At the PBEsol level, rutile MgF2 [P42/mnm] (+2% uniaxial strain along [001]) shows an average Poisson strain of -0.561 %.
According to PBEsol, zinc-blende GaP [F-43m] (-2.4% biaxial strain in the (001) plane) has a bulk modulus B of 96 GPa. Experimentally, unstrained GaP (zincblende, F-43m) has a bulk modulus of 88.7 GPa.
At the PBEsol level, Co3RuAl4 [Im-3m] shows a longitudinal wave speed c_L in a polycrystal of 7.452 km s⁻¹, a transverse elastic wave velocity in the polycrystal of 4.415 km s⁻¹ and a Debye temperature derived from elastic moduli of 639.4 K.
According to PET-OMAD-S (machine-learned potential), NiCu2 [Immm] (remark: without LO-TO splitting) has a highest phonon wavenumber at q = 0 (without LO–TO splitting) of 239 cm-1.
At the MACE-MPA-0+D3(BJ) (machine-learned potential) level, NaN3 [R-3m] shows a bulk modulus B of 34 GPa. In experiments on NaN3 (C2/m), the bulk modulus is 17.56 GPa (equation of state).
According to PBEsol on HSE06 bands+SOC, GaAlN2 [P3m1] has a mean mobility of electrons over crystal directions at 300 K of 1059 cm² V⁻¹ s⁻¹, an in-plane (basal) electron mobility at 300 K of 1140 cm² V⁻¹ s⁻¹, a 300 K electron mobility along the crystallographic c-axis of 896.5 cm² V⁻¹ s⁻¹, a p-type carrier mobility at 300 K (orientational average) of 40.74 cm² V⁻¹ s⁻¹, a basal-plane μ_p at 300 K of 50.80 cm² V⁻¹ s⁻¹ and a mobility of holes in the c direction at 300 K of 20.61 cm² V⁻¹ s⁻¹. As measured, Al0.5Ga0.5N (alloy, P63mc) has an electron mobility of 33.6 cm²/(V s) (film, doped, 1.4e+18 carriers per cm³, 295 K, Hall mobility, van der Pauw Hall effect). As measured, Al0.5Ga0.5N (alloy, wurtzite, P63mc) has a hole mobility of 2.7 cm²/(V s) (film, 2.2e+17 carriers per cm³, p-type, Mg-doped, on AlN/sapphire template).
At the r2SCAN level, TiTa2NbN4 [I-4m2] shows a ρ_calc of 11.16 g/cm3, an average distance from each atom to its closest neighbor of 2.166 angstrom, a length of lattice vector a of 4.363 angstrom, a length of lattice vector c of 8.736 angstrom and a mean bond length between the N site and its 6 nearest neighbours of 2.182 angstrom.
According to RPBE, antiperovskite Ca3NSb (+1.6% uniaxial deformation along [001]) has a hole effective mass (harmonic mean over directions) of 0.179 m₀, an E(ε) − E(0) of 1.978 meV atom⁻¹ and a uniaxial stress σ (positive in tension) of 1.603 GPa.
According to LDA, TaSiC2 [P-4m2] has an average volume per atom of 11.9 Å^3/atom.
At the PBEsol level, B1 ZrC shows an average volume per atom of 12.7 Å^3/atom. As measured, it has a volume of 12.98 Å³/atom (298 K, diffraction).
According to PBEsol, rocksalt BaS [Fm-3m] (-2.4% (110) biaxial strain) has a static dielectric constant κ of 14.1. Experimentally, unstrained BaS (Fm-3m) has a static permittivity of 11.3.
At the PBEsol level, Ta2NbCN2 [Amm2] shows a length of lattice vector a of 2.904 angstrom, a b of 9.145 angstrom, a length of lattice vector c of 5.173 angstrom, a ρ_calc of 11.96 g/cm3 and an average distance from each atom to its closest neighbor of 2.090 angstrom.
At the HSE06@PBE level, GaBNP [P3m1] (+3.6% biaxial strain in the (0001) plane, other dimensions held) shows a calculated bandgap of 1.05 eV.
At the PBEsol level, zincblende ZnSe [F-43m] (+0.75% (001) biaxial strain) shows a longitudinal wave speed c_L in a polycrystal of 4.378 km s⁻¹, a transverse elastic wave velocity in the polycrystal of 2.317 km s⁻¹ and a Debye temperature derived from elastic moduli of 273.4 K. Experiment gives unstrained ZnSe (F-43m) a longitudinal speed of sound of 4.58 km/s and a transverse speed of sound of 2.46 km/s. Experiment gives unstrained ZnSe (sphalerite, F-43m) a Debye temperature of 278 K (0 K).
According to PET-OMat-S (machine-learned potential), Hf2TiCN2 [P-3m1] has a bulk modulus B of 246 GPa.
At the PET-OMAD-S (machine-learned potential) level, LaB2C2 [P4/mbm] shows an elastic stiffness coefficient c44 of 76.40 GPa, a VRH Poisson's ratio of 0.230, a longitudinal wave speed c_L in a polycrystal of 7.535 km s⁻¹, a transverse elastic wave velocity in the polycrystal of 4.460 km s⁻¹ and a Debye temperature derived from elastic moduli of 652.7 K.